First-principles data

## rhombohedral CoAg (No. 166), (112̄0) face, d_slab = 8.1 Å
GGA-PBE results
DOS within ~0.2 eV of EF: 1.114 states/eV per atom
spin polarization P close to the Fermi level: -67.95 %
max. atomic spin moment ms: 1.851 μ_B

## rhombohedral In₂O₃, (0001) face, d_slab = 9.7 Å
GGA-PBEsol results
CBM depth below vacuum: 5.17 eV
measured: In2O3 (Ia-3): electron affinity = 4.45 eV

## perovskite BaZrS3 (Pnma), (001) surface, 10.4 Å film
GGA-PBEsol results
surface energy: 0.61 J/m^2

## monoclinic Mg₂Cd₂HgTe₃Se₂ (No. 5)
vdW-DF-cx results
harmonic average of the effective mass of holes over crystal directions: 0.251 m0

## tetragonal ordered K₀.₅Na₀.₅H (No. 123)
PET-OMAD-S (machine-learned potential) results
Debye temperature (elastic): 373.6 K

## GeC, point defect V_C× in a sheet, carbon-rich, 32 atoms/cell
PET-OMat-S (machine-learned potential) results
defect formation enthalpy ΔHf: 1.74 eV

## B1 AgCl
PBE+D3 results
remark: doubtful: it includes the strain energy of another functional's geometry
enthalpy of formation: -0.51 eV per atom
measured: formation enthalpy = -127.1 kJ/mol (chlorargyrite, 298.15 K)

## MoAs2 (C2/m), (100) surface, 15.8 Å film
r²SCAN results
mean nearest-neighbour (NN) spacing: 2.553 Å
distance between the top and bottom atomic planes of the slab: 14.12 Å
smallest interatomic separation: 2.449 Å

## WMo₂S₂Se₄, point defect V_Mo× (next to 6 Se) in a sheet, 27 atoms/cell
GGA-PBE results
distance between the outermost atomic planes: 3.373 Å
mean radial displacement of the defect's first coordination shell (positive outward): -0.024 Å
largest host-atom relaxation distance: 0.083 Å

## InGa5As6 (Cm), (010) surface, 12.4 Å film
GGA-PBE results
E_vac − E_VBM: 4.93 eV

## cubic double perovskite Ba₂YTaO₆, (110) face, d_slab = 6.0 Å
r²SCAN results
surface energy: 1.42 J/m^2

## MgZnTe2 (P3m1), (11-20) surface, 8.8 Å film
HSE06@PBE results
CBM depth below vacuum: 3.01 eV

## monoclinic Cr₃Se₄ (No. 12)
GGA-PBEsol results
a-axis length: 12.94 Å
b-axis lattice constant: 3.591 Å
lattice constant c: 6.302 Å
ρ_calc: 6.022 g/cc
mean nearest-neighbour (NN) spacing: 2.496 Å
angle β between the conventional lattice vectors a and c: 117.3 degrees
measured: b = 3.607 Å (diffraction, on the paper's own axes), density = 5.818 g/cm³ (monoclinic, NiAs-related, X-ray density, X-ray diffraction)

## triclinic Zn₂Sn₂Sb₃P (No. 1)
rSCAN results
remark: doubtful: it includes the strain energy of another functional's geometry
energy relative to the composition-weighted average of ZnSnSb₂ and ZnSnP₂ in their I4̄2d forms: 23.66 meV atom⁻¹

## monoclinic BaTeO₃ (No. 11), (001) face, d_slab = 20.3 Å
HSE06@PBE results
E_vac − E_VBM: 5.96 eV

## triclinic MgGe₂O₅ (No. 2)
rigid-ion Morse (force field) results
B0: 93 GPa

## trigonal In₃GaSe₃S (No. 156), point defect Cd_In (site 1 of 3), ε_biaxial = +3%, strain plane (0001) in the ordered-cell basis, doping level 1/12
PBE+D3(BJ) results
remark: doubtful
net spin magnetic moment per cell: 0.202 μ_B
max. atomic spin moment ms: 0.015 μ_B

## Cs2LiInCl6 (Fm-3m)
MACE-MPA-0 (machine-learned potential) results
mean atomic volume: 28.9 Å^3/atom
measured: Cs2LiInCl6 (R-3m): volume = 28.02 Å³/atom (diffraction)

## tetragonal SnSiTe (No. 129), point defect P_Te, site fraction 1/8
rVV10 results
DOS within ~0.4 eV of EF: 0.476 states/eV per atom

## trigonal ordered Sc₀.₅In₀.₅N (No. 156)
PET-OMat-S (machine-learned potential) results
B0: 128 GPa

## monoclinic La₃YSc₄O₁₂ (No. 6)
HSEsol results
remark: doubtful: it includes the strain energy of another functional's geometry
energy relative to the composition-weighted average of LaScO₃ and YScO₃ in their Pnma forms: 8.529 meV atom⁻¹

## cubic VZn₃ (No. 221)
SevenNet-0 (machine-learned potential) results
enthalpy of formation: -0.04 eV per atom

## SrAl4O7 (C2/c), neutral O interstitial, 24-atom cell
GGA-PBEsol results
largest host-atom relaxation distance: 0.842 Å

## monoclinic YScN₂ (No. 12), point defect Yᵢ×, 32 atoms/cell
GGA-PBE results
largest host-atom relaxation distance: 2.027 Å